Simulation summary

[PBEsol+D3(BJ)] zinc-blende CdS (F-43m), -3% uniaxial strain along [001]: atomic volume = 24.1 A^3/atom; vs observed: unstrained CdS (F-43m): volume = 24.81 Å³/atom (diffraction)
[DFT-PBE] Zn2PBr (#166): D(E) averaged from about 0.2 eV below to about 0.2 eV above EF = 0.173 states/eV per atom, average Fermi velocity = 6.328 10⁵ m/s
[HSE06@PBE] Zr2PbSrO6 (#25), uniaxial strain ∥ [010]: -3.6% (remark: doubtful: the k-points may have missed a band edge, or a crossing of bands): computed bandgap = 5.00 eV
[PET-OMat-S (machine-learned potential)] CuCoTi2 (#99): B0 = 137 GPa
[SevenNet-l3i5 (machine-learned potential)] Co3Ni2Si10 (Immm): formation energy = -0.46 eV per atom
[DFT-r2SCAN] In2Ge2O7 (Fd-3m), +1.2% biaxial strain in the (001) plane: ρ_calc = 6.856 g/cm³, mean nearest-neighbor separation = 1.958 angstrom, minimum first-shell coordination distance d_min of In = 2.124 angstrom, distance from In to its farthest first-shell neighbor = 2.124 angstrom, relative change in the (001) interplanar spacing = -0.748 %
[vdW-DF-cx] WZrO5 (#31): hole effective mass (harmonic mean over directions) = 2.626 m0
[revTPSS] BiTl (#221): atomic volume = 29.6 A^3/atom
[rSCAN] SnGaMn6C2 (#123) (remark: doubtful: it includes the strain energy of another functional's geometry): formation energy = 0.00 eV per atom
[DFT (LDA)] ReMo3S8 (#187): D(E) averaged from about 0.4 eV below to about 0.4 eV above EF = 0.255 states/eV per atom, largest single-site spin moment (m_max) = 0.000 μ_B
[revPBE+D3(BJ)] Cd2SeTe (#160), biaxial ε∥ = -1%, (0001) plane: strain energy per atom = 1.372 meV atom⁻¹, mean in-plane stress σ∥ (positive = tensile) = -0.716 GPa
[DFT-PBEsol] CoSe (P63/mmc): lowest zone-center optical phonon frequency (negative if imaginary) = 100.2 cm⁻¹
[PBE+U] Sr3Ti4V2O15 (P1): largest single-site spin moment (m_max) = 1.130 μ_B
[rSCAN] NbTiZrN3 (#156): D(E) averaged from about 0.2 eV below to about 0.2 eV above EF = 0.387 states/eV per atom
[DFT-HSE06] SnPbO2, freestanding sheet, uniaxially strained by +1.5% along a shortest lattice vector (remark: doubtful): ionization energy = 6.33 eV
[BKS (force field)] silicon(IV) oxide (#20), [001] axis strained by +3%, remaining dimensions unchanged: strain energy per atom = 3.670 meV atom⁻¹, uniaxial normal stress (compression negative) = 2.561 GPa
[DFT-PBE] Zn4Cu4AsP3 (#215) (remark: without LO-TO splitting): maximum zone-center phonon frequency (no LO-TO splitting) = 286 cm⁻¹
[WC] LiCu7O4 (P2/m): atomic volume = 12.4 A^3/atom
[DFT-PBEsol] LiInTe2 (Imma) (remark: doubtful): D(E) averaged from about 0.4 eV below to about 0.4 eV above EF = 0.345 states/eV per atom
[DFT-PBEsol] Zr2CO (#123): θD^el = 634.3 K
[MACE-MPA-0 (machine-learned potential)] SnGe2Si3N8 (#6): atomic volume = 12.2 A^3/atom
[mBJ] Ge2SnTiO6 (#123): hole effective mass (harmonic mean over directions) = 1.473 m0
[PET-OMat-S (machine-learned potential)] manganese monoselenide (#194), uniaxial strain ∥ [0001]: +0.5%: atomic volume = 19.2 A^3/atom; vs observed: unstrained MnSe (P63mc): volume = 24.70 Å³/atom (diffraction)
[SevenNet-0 (machine-learned potential)] Ni3PdCo3Fe (#115), [001] axis strained by +2.4%, remaining dimensions unchanged: strain energy per atom = 4.879 meV atom⁻¹, uniaxial normal stress (compression negative) = 5.540 GPa
[DFT-PBEsol] AlGa2N3 (#71), [100] axis strained by -3%, remaining dimensions unchanged: computed bandgap = 1.26 eV; vs observed: AlGa2N3 (alloy, P63mc): band gap = 4.09 eV (film, photoluminescence peak)
[DFT (LDA)] B2 RuAl (Pm-3m): atomic volume = 12.9 A^3/atom; vs observed: volume = 13.39 Å³/atom (diffraction)
[PBEsol+D3] GaIn3PSb3 (#25), biaxial ε∥ = +2.25%, (001) plane: strain energy per atom = 6.241 meV atom⁻¹, mean in-plane stress σ∥ (positive = tensile) = 1.383 GPa
[LAK] Sn2ZrPtS4Se4, sheet, +3% uniaxial strain in its plane, at right angles to a shortest lattice vector: computed bandgap = 0.92 eV
[DFT-PBEsol] MnCoPtNi (Pmmm), -2.25% biaxial strain in the (100) plane: unit cell dimension a = 3.667 angstrom, cell length b = 3.535 angstrom, unit cell dimension c = 3.596 angstrom, ρ_calc = 13.10 g/cm³, mean nearest-neighbor separation = 2.521 angstrom, minimum first-shell coordination distance d_min of Pt = 2.521 angstrom
[DFT-PBE] TaScBa2O6 (#123), biaxial ε∥ = +0.5%, (110) plane: computed smallest direct gap = 1.235 eV; vs observed: unstrained TaScBa2O6 (Fm-3m): band gap = 4.66 eV (powder, diffuse reflectance)
[rSCAN] NbV (Pm-3m), on the lattice of NbW: D(E) averaged from about 0.2 eV below to about 0.2 eV above EF = 1.275 states/eV per atom, average Fermi velocity = 4.310 10⁵ m/s, near-EF spin polarization = -44.06 %
[DFT-r2SCAN] ScNiP (F-43m): atomic volume = 15.1 A^3/atom